MoBe2C2 (P-3m1); r2SCAN+rVV10; E_form: -0.11 eV per atom
NaSbP2S6 (P21); r²SCAN; E_form: -0.52 eV per atom
Pt3Ge2Te (Pnma); r2SCAN+rVV10; E_form: -0.34 eV per atom
NaLiMg(O2)2 (Imma); r2SCANh; E_form: -1.33 eV per atom
TiRuSi2Se6 (R3); r2SCAN+rVV10; E_form: -0.65 eV per atom
GeSi3 (P-4m2); r2SCAN+rVV10; E_form: 0.01 eV per atom
Ca6FeN5 (Pbcm); r²SCAN; E_form: -0.95 eV per atom
LaGaGeH (P3m1); r²SCAN; E_form: -0.62 eV per atom
CoNi4Zn2Si8 (R-3m); r²SCAN; E_form: -0.34 eV per atom
B6TeO12 (R-3); r²SCAN; E_form: -2.15 eV per atom
neodymium mononitride (NdN) (R3m); optB86b-vdW; E_form: -1.55 eV per atom; vs measured: NdN (rock salt, Fm-3m): formation enthalpy -327 kJ/mol
potassium magnesium hydride (KMgH3) (Pm-3m); r2SCAN+rVV10; E_form: -0.38 eV per atom
ScAl7N8 (P3m1); r²SCAN; E_form: -1.62 eV per atom
CaAl3 (P63/mmc); r²SCAN; E_form: -0.26 eV per atom
Cs2Co3CuAs4 (C222); r²SCAN; E_form: -0.33 eV per atom
Pd2Hg (P-3m1); optB86b-vdW; E_form: -0.05 eV per atom
PtSi2 (Fm-3m); r²SCAN; E_form: -0.42 eV per atom
cubic YSn3; r²SCAN; E_form: -0.40 eV per atom; vs measured: formation enthalpy -209.2 kJ/mol (calorimetry)
Ti2Nb7Ag3Cd4 (P4/mmm); r²SCAN; E_form: -0.04 eV per atom
Sr2Ca2Bi3PaO12 (P1); HSE; E_form: -2.30 eV per atom
Sc7ZrNb2N10 (R-3m); r²SCAN; E_form: -2.04 eV per atom
RbAgIn2Te4 (C2/c); r²SCAN; E_form: -0.64 eV per atom
Ho6ReO12 (R-3); r²SCAN; E_form: -3.51 eV per atom
Li2PtAg2 (R-3m); rev-vdW-DF2; E_form: -0.30 eV per atom
YRh3Bi2 (P6/mmm); rev-vdW-DF2; E_form: -0.26 eV per atom
K4Hf2(O2)F10 (C2/m); r2SCAN+rVV10; E_form: -3.33 eV per atom
schafarzikite-type zinc antimonite; r²SCAN; E_form: -1.48 eV per atom
RbBaSb (P63/mmc); r2SCAN+rVV10; E_form: -1.02 eV per atom
K2MoO2F4 (Cm); r2SCAN+rVV10; E_form: -2.82 eV per atom
DyZrNS2 (C2/m); r²SCAN; E_form: -2.15 eV per atom
Ba2CrO4 (Pnma); r2SCAN+U; E_form: -2.77 eV per atom
TiNb3O8 (P-4m2); r²SCAN; E_form: -2.83 eV per atom